| Formula | Space group | Case | Functional | Remark | Result | observed |
|---|---|---|---|---|---|---|
| KCdTl | P4/nmm | - | rev-vdW-DF2 | - | enthalpy of formation -0.08 eV per atom | - |
| V2ZnB2 | Cmmm | - | r2SCAN meta-GGA | - | calculated density 6.28 g cm⁻³; cohesion energy 5.19 eV per atom; DOS(E$_F$) 0.556 per eV per atom | - |
| CuTlInGa3 | P4/nmm | - | PBEsol with the coupling to phonons | - | Sommerfeld coefficient 8.57 mJ/(mol K²) | - |
| orthorhombic LaCu$_4$PO | Cmcm | - | DFT (PBEsol) | - | V/N 14.4 A^3/atom | - |
| monoclinic NaCa$_2$IO$_6$ | P2$_1$/c | - | r2SCAN meta-GGA | - | r2SCAN-calculated ε$_{inf}$ 3.17 | - |
| tetragonal LiBeSi | P4/nmm | - | r2SCAN meta-GGA | - | calculated density 1.80 g cm⁻³; energy relative to competing phases 132 meV per atom; cohesion energy 3.36 eV per atom; DOS(E$_F$) 0.24 per eV per atom | - |
| rhombohedral YGaS$_3$ | R3m | - | r2SCAN+rVV10 | - | magnetic moment per atom 0.00 μ_B/atom | - |
| monoclinic K$_6$Ti$_2$O$_7$ | P2$_1$/c | - | r2SCAN+rVV10 | - | enthalpy of formation -2.45 eV per atom | - |
| cubic thallium fluoride | Fm$\bar{3}$m | - | HSE06 hybrid DFT | - | theoretical E$_g$ (direct) 3.06 eV | - |
| Li3Al2Ta3O12 | R3 | - | HSE06 hybrid DFT | - | theoretical E$_g$ (direct) 5.53 eV; theoretical fundamental gap including spin–orbit effects 5.36 eV | - |
| triclinic Ni$_2$P$_3$S | P$\bar{1}$ | - | r2SCAN meta-GGA | - | calculated density 4.40 g cm⁻³; cohesion energy 4.15 eV per atom | - |
| hexagonal platinum monoboride | P6$_3$/mmc | - | r2SCAN meta-GGA | - | V/N 11.7 A^3/atom | volume 9.91 Å³/atom (diffraction) |
| tetragonal NaPoI | P4/nmm | wavelength: 633, thickness: 10 | PBE, from the optical spectrum | - | Drude plasma energy ħω_p 5.04 eV | - |
| HfTaTe | P4/nmm | - | optB86b-vdW | - | V/N 22.8 A^3/atom | - |
| hexagonal RbSr(CO$_3$)F | P$\bar{6}$m2 | - | r2SCAN meta-GGA | - | max. k_t² 0.1 %; piezoelectric charge coefficient d$_{33}$ along the direction of its maximum 1.1 pC/N; piezoelectric coefficient e$_{33}$ along the direction of its maximum 0.06 C/m²; maximum piezoelectric voltage constant g$_{33}$ 15.6 mV m/N; hydrostatic charge constant (d$_h$) 0.0 pC/N; maximum shear piezoelectric coefficient 2.1 pC/N | - |
| Li2Se | P42/mnm | - | r2SCAN+rVV10 | - | magnetic moment per atom 0.00 μ_B/atom | - |
| monoclinic strontium metavanadate | C2/m | - | HSE06 hybrid DFT | - | theoretical energy gap 4.53 eV | - |
| ScNi2Al5 | I4/mmm | - | r2SCAN meta-GGA | - | charge-current spin polarization P$_j$ (majority spin positive) 0.0 % | - |
| OsO2 | P42/mnm | - | r2SCAN meta-GGA | - | smallest principal value of ħω_p 3.20 eV; solar absorptance α$_s$ (flat surface) 39 %; T$_{vis}$ (daylight, 200 nm thick film) 0.0 %; ratio of the second-largest to the largest principal plasma energy 1; 555 nm reflectivity 73 %; localized surface plasmon resonance quality factor −ε$_1$/ε$_2$ at 555 nm 2.24 | - |
| cryolite-type Na3LuF6 | P21/c | - | r2SCAN meta-GGA | - | calculated density 4.33 g cm⁻³; energy relative to competing phases 42 meV per atom; cohesion energy 4.79 eV per atom | - |
| rhombohedral zinc bromide | R$\bar{3}$m | - | HSE06 hybrid DFT | - | theoretical energy gap 4.46 eV | - |
| ScTiAlB2 | Amm2 | - | phonons alone in r2SCAN, at 300 K | - | electronic mean free path ℓ at T = 300 K calculated with r²SCAN 7.3 nm | - |
| Hg2OCl | C2/m | - | r2SCAN+rVV10 | - | enthalpy of formation -0.55 eV per atom | - |
| chalcostibite-type copper antimony diselenide | - | - | r2SCAN+D4 | - | calculated density 6.05 g cm⁻³; energy relative to competing phases -9 meV per atom | - |
| SrMg2Sn2 | P4/nmm | wavelength: 633, thickness: 10 | r2SCAN+rVV10, for the best-conducting or the mean polarisation | above a zero of ε1 at 1.45 eV that is too damped to count | E$_{pl}$ of the lowest plasmon mode (best-conducting or average polarization) 11.70 eV | - |
| rhombohedral SrSn$_2$As$_2$ | R$\bar{3}$m | - | r2SCAN meta-GGA | - | calculated density 5.62 g cm⁻³; energy relative to competing phases -20 meV per atom; cohesion energy 3.44 eV per atom; DOS(E$_F$) 0.01 per eV per atom | - |
| trigonal (H$_3$O)Ge$_2$H$_2$Br | P3m1 | - | r2SCAN+rVV10 | - | calculated density 3.07 g cm⁻³; cohesion energy 3.05 eV per atom | - |
| Zr6RuSb2 | P-62m | - | r2SCAN meta-GGA | - | line resistivity at 8 nm linewidth and 300 K (square cross-section, r2SCAN) 66.7 micro-ohm cm | - |
| monoclinic Sr$_2$(BH$_4$)I$_3$ | Pm | - | HSE06 hybrid DFT | - | theoretical energy gap 4.75 eV | - |
| cubic Ac$_4$As$_3$Br | Pm$\bar{3}$m | - | r2SCAN+rVV10 | - | V/N 32.3 A^3/atom | - |
| tetragonal CaLaNiH$_5$ | I4mm | - | r2SCAN meta-GGA | - | calculated density 4.57 g cm⁻³; cohesion energy 3.36 eV per atom; DOS(E$_F$) 0.106 per eV per atom | - |
| PbCuScS3 | C2/m | - | r2SCAN meta-GGA | - | ε$_{inf}$ 9.42; frequency of the lowest-lying optic mode at the zone centre 32 1/cm; highest Γ-point phonon frequency including LO–TO splitting 375 1/cm | - |